Calculated properties

With PBEsol, we obtain for Pt$_{10}$AlGaAs$_2$ (space group I4/mmm, tetragonal) a volume per atom of 15 Å³ per atom. Calculations on WCu5 (space group Amm2) (-1.5% biaxial strain in the (100) plane) with r2SCAN yield a volume per atom of 12 Å³ per atom. Calculations on Ta$_2$Ru$_3$CrN$_6$ (space group C2/m, monoclinic) with PBEsol yield a volume per atom of 10 Å³ per atom. With PBEsol, we obtain for CaPb$_3$Ge$_2$O$_8$ (space group C2, monoclinic) (-0.5% uniaxial strain along [010]) a volume per atom of 15 Å³ per atom. In experiments on Sc2O3 (Ia-3) at ambient pressure, the volume is 11.92 Å³/atom (diffraction). Calculations on B-type Sc$_2$O$_3$ (space group C2/m, monoclinic) (at 3 GPa) with PBEsol yield a volume per atom of 11 Å³ per atom. With PBEsol, we obtain for CaS$_2$ (space group C2/c, monoclinic) a volume per atom of 21 Å³ per atom. With r2SCAN, we obtain for Ca$_4$Zn$_2$Al (space group R$\bar{3}$m, rhombohedral) a volume per atom of 28 Å³ per atom. With PET-MAD-S 1.6 (machine-learned potential), we obtain for MgY$_3$Sn$_2$ (space group P4/mmm, tetragonal) a volume per atom of 27 Å³ per atom.